First-principles data

## CuC2N3 [Cmcm]
rVV10 results
mean atomic volume: 13.4 A^3/atom

## ZnMgRu2Cr [Pmmn], biaxially strained by +1.5% in the (100) plane
GGA-PBEsol results
mean atomic volume: 14.1 A^3/atom

## Al5SeP4 [R-3m]
PET-MAD-S 1.6 (machine-learned potential) results
mean atomic volume: 16.8 A^3/atom

## NiPd3Mn2 [C2/m]
GGA-PBEsol results
mean atomic volume: 13.6 A^3/atom

## Ni2PdB [Cmcm], biaxially strained by -1% in the (001) plane
r²SCAN results
mean atomic volume: 10.2 A^3/atom

## krypton [Fm-3m], at a pressure of 6 GPa
HSE06+D3 results
mean atomic volume: 30.9 A^3/atom

## Al4In2As3P3 [P3m1], biaxially strained by -1.5% in the (0001) plane
GGA-PBEsol results
mean atomic volume: 22.8 A^3/atom

## In3ZnAu2 [Pn-3m]
HSE12s results
mean atomic volume: 22.5 A^3/atom

## tetradymite-type Bi2Te2Se, [1-100] axis strained uniaxially by +1.5%
HSE06+D3 results
mean atomic volume: 32.7 A^3/atom

## Cd2CaP2 [P-3m1], biaxially strained by +2% in the (0001) plane
GGA-PBEsol results
mean atomic volume: 22.3 A^3/atom
lab value: unstrained Cd2CaP2 (P-3m1): volume = 22.28 Å³/atom (diffraction)

## Al4ZnAs4S [R3m]
GGA-PBEsol results
mean atomic volume: 22.2 A^3/atom

## CoMgGe [P4/nmm]
PET-OMat-S (machine-learned potential) results
mean atomic volume: 15.6 A^3/atom

## lanthanum yttrium oxide [Imma], biaxially strained by +2% in the (100) plane
r²SCAN results
mean atomic volume: 15.8 A^3/atom

## PdIrHf2Si2 [P2_1/m]
GGA-PBEsol results
mean atomic volume: 15.6 A^3/atom

## WRb4O5 [I4]
SevenNet-l3i5 (machine-learned potential) results
mean atomic volume: 21.5 A^3/atom

## SnGeSi8 [Imm2], [001] axis strained uniaxially by +1%
PET-MAD-S 1.6 (machine-learned potential) results
mean atomic volume: 21.8 A^3/atom